DFT results

crystal; symmetry; system; functional; remark; calculated bandgap energy [eV]; experiment
rock-salt ClLi(001) slab; -; 7.7 Å film; GGA-PBE; -; 5.82; bulk ClLi (NaCl structure, Fm-3m): band gap 9.4 eV
Cu₃Ni₂(110) slab; I4/mmm, No. 139; 7.0 Å film; GGA-PBEsol; -; 0.00; -
CaMgMoO₈W; I-4, No. 82; -; HSE06@PBE; -; 4.93; -
HfPtS₄; P2/m, No. 10; -; HSE06@PBE; doubtful: the cell's symmetry or starting geometry may have kept it from a lower structure; 1.34; -
ilmenite CdTiO3; R-3; -; BLYP; -; 2.89; CdTiO3 (R-3): band gap 4.0 eV (film, 151.04 nm, UV-Vis transmission)
3R graphite (C); -; two-dimensional crystal, 3 layers; LDA (VWN); -; 0.00; C (graphene): band gap 0.0 eV (monolayer, large-area graphene, zero-gap)
ordered Ba₀.₅Sr₀.₅FI; Imma, No. 74; -; GGA-PBEsol; -; 4.12; -
InGaAlAs3; P63mc; -; HSE06@PBE; -; 0.83; -
La₃Y; P6₃/mmc, No. 194; -; optB86b-vdW; -; 0.00; La3Y (hexagonal): band gap 0 eV (a metal, no gap)
3R-MoSe2; R3m; sheet, 3 layers; LDA; -; 0.86; MoSe2 (3-layer polytype, R3m): optical gap 1.4 eV (nanostructure, 2 layers, 4 K, photoluminescence)
alpha-LiNOSi(100) slab; -; 10.5 Å film; HSE06@PBE; -; 5.02; -
MnPS₃; C2/m, No. 12; two-dimensional crystal, 1 layer; HSE06; not the ground state; 1.96; bulk MnPS3 (C2/m): band gap 3.0 eV
ordered In₀.₅Ga₀.₅Te₀.₇₅S₀.₂₅; R3m, No. 160; -; r²SCAN+rVV10+SOC; -; 0.39; -
ordered Al₁.₅Ga₀.₅NP; Pm, No. 6; -; SCAN; doubtful: so small a gap may close between the k-points; 0.03; -
ordered Sn₀.₅Ge₀.₅; P6₃/mmc, No. 194; -; GGA-PBE; -; 0.00; -
GaO₃Sc; P3m1, No. 156; two-dimensional crystal, 1 layer; HSE06; -; 2.59; -
MgO₆Ta₂(001) slab; P4₂/mnm, No. 136; 13.8 Å film; PBE0@PBE; -; 5.40; MgO6Ta2 (P42/mnm): optical gap 4.28 eV (at an unstated temperature, from the absorption edge in transmission, on a single crystal)
MoOS; P4/nmm, No. 129; two-dimensional crystal, 1 layer; LDA; -; 0.00; -
C₆NbTa₂Ti₂V; Amm2, No. 38; -; LDA; -; 0.00; -
Co₃Fe₂(001) slab; I4/mmm, No. 139; 21.3 Å film; PW91; -; 0.00; -
chalcopyrite GeP₂Zn; I-42d, No. 122; -; SCAN; -; 1.44; band gap 2.0 eV (single crystal, absorption edge and electroreflectance)
KO₃Ta; C2/m, No. 12; -; LDA; -; 3.48; KO3Ta (perovskite, Pm-3m): band gap 3.5 eV (approximate)
Pt₂S₂Se₄Ti; Cm, No. 8; two-dimensional crystal, 1 layer; PBE+D3(BJ); -; 0.55; -
ordered W₀.₅Mo₀.₅Se₂; Pmma, No. 51; -; PBE+D3(BJ); -; 0.77; W0.5Mo0.5Se2 (monolayer, P63/mmc): optical gap 1.57 eV (monolayer, 300 K, photoluminescence)
LiNbO3-type MgO₃Si; -; -; HSE06@PBE; -; 7.00; MgO3Si (enstatite, Pbca): band gap 8.8 eV (300 K, normal-incidence specular reflectance)
ordered Zn₀.₅Cd₀.₅Se(11-20) slab; R3m, No. 160; 4.1 Å film; HSE06@PBE; -; 3.00; bulk Zn0.5Cd0.5Se (alloy, F-43m): band gap 2.1 eV (experimental value quoted from Adachi's 2009 compilation)
ScGaAlN3; Imm2; (010) surface, 4.3 Å film; GGA-PBEsol; -; 1.96; -
ordered MgZnSi₀.₅Ge₀.₅O₄; Imm2, No. 44; -; HSE06; -; 4.44; -
GeN₂Zn(11-20) slab; R3m, No. 160; 4.8 Å film; LDA+U; -; 0.54; bulk GeN2Zn (beta-NaFeO2-type orthorhombic, Pna21): band gap 3.4 eV (powder, UV-vis diffuse reflectance)
TaNiB2; Pnma; (001) surface, 4.1 Å film; r²SCAN; -; 0.00; -
monoclinic LiO₂Y(010) slab; -; 6.1 Å film; HSE06@PBE; -; 4.31; -
LiS₄Ta₂; P-3m1, No. 164; two-dimensional crystal, 2 layers; optB88-vdW; -; 0.00; -